Simulation summary

dhcp Al (space group P6₃/mmc) by DFT-r2SCAN -> length of lattice vector a 2.818 Å, cell parameter along the c axis 9.261 Å
alpha-SnSe, 2D sheet, 2 ML by DFT-r2SCAN -> theoretical Eg 1.07 eV [lab value: SnSe (alpha phase, Pnma): band gap = 1.4 eV (few layers, film, 6 layers, 4.2 K, scanning tunneling spectroscopy)]